Calculated properties

At the RPBE level, pyrite-type PtSb2 (space group Pa-3) shows a bulk modulus B0 of 97 GPa.

At the RPBE level, Be2C (space group Fm-3m) shows a bulk modulus B0 of 194 GPa.

At the DFT (LDA) level, WB4 (space group P63/mmc) shows a bulk modulus B0 of 320 GPa. When WB4 (hexagonal hP10, P63/mmc) is measured, the bulk modulus is 262.5 GPa (single crystal, 295 K, single-crystal X-ray diffraction under pressure to 54 GPa).

According to r2SCAN+D3, CsCl-type CdTm (space group Pm-3m) has a bulk modulus B0 of 70 GPa.